Simulation summary

orthorhombic indium vanadate, pressure: 5 GPa | DFT-HSE06 | a: 5.702 Å | unit-cell parameter b: 8.288 Å | length of lattice vector c: 6.539 Å | mass density: 4.939 g/cm3 | average nearest-neighbor distance ⟨dNN⟩: 1.758 Å | shortest center-to-vertex distance in the In coordination polyhedron: 2.121 Å [expt.: InVO4 (Cmcm): a = 5.765, b = 8.542, c = 6.592 Å (on the paper's own axes); InVO4 (phase not stated) at ambient pressure: density 4.61 g/cm³ (crystalline phase)]
carbon diselenide (CSe2) (space group P42/mnm), pressure: 3 GPa | r2SCAN+rVV10 | a: 5.031 Å | length of lattice vector c: 5.644 Å | mass density: 3.952 g/cm3 | average nearest-neighbor distance ⟨dNN⟩: 1.685 Å